At the DFT-r2SCAN level, Al4NP2As (R3m) shows a formation energy per atom of -0.64 eV per atom.

According to DFT-PBEsol, rhombohedral VNb3Ta2 (R-3m, #166) has a N(E) within ~0.4 eV of E_F of 1.009 states/eV per atom, a G_Hill of 60.17 GPa, an E_VRH of 163.8 GPa, a maximum zone-centre vibrational frequency of the computational cell of 370.2 cm⁻¹, a TaV2–TaNb2 mixing energy (Fd-3m endmembers as reference) of 19.82 meV/atom and a ν_VRH of 0.361.

At the rigid-ion Morse (force field) level, Mg2GeO4 (Imma) (+2% uniaxial strain along [001], other dimensions held) shows a ΔE vs. the undeformed cell of 2.356 meV/atom and an axial stress under uniaxial loading (tensile positive) of 3.470 GPa.

According to TM, rhombohedral indium monoantimonide (InSb) (R-3m, #166) has a cell volume per atom of 27.1 Å³ per atom. Experimentally, InSb (F-43m) has a volume of 34.12 Å³/atom (diffraction).

According to DFT-PBEsol, Hf3N (P6322) has a C33 of 297.6 GPa, a C44 of 83.95 GPa, a ν_VRH of 0.282, a longitudinal wave velocity of the polycrystalline aggregate of 4.520 km/s, a transverse wave speed c_T in a polycrystalline solid of 2.492 km/s and a θ_D from elastic constants of 321.6 K.

According to PET-MAD-S 1.6 (machine-learned potential), tetragonal HgKF (P4/nmm, #129) has a formation energy per atom of -1.88 eV per atom.

According to DFT-r2SCAN, monoclinic Ni2CoPt6Mg3 (C2/m, #12) has a formation energy per atom of -0.50 eV per atom.

At the DFT-r2SCAN level, monoclinic dimagnesium tricarbide (Mg2C3) (C2/m, #12) (+2.4% [001] uniaxial strain) shows a computed smallest valence-to-conduction band gap at the same k-point of 2.324 eV.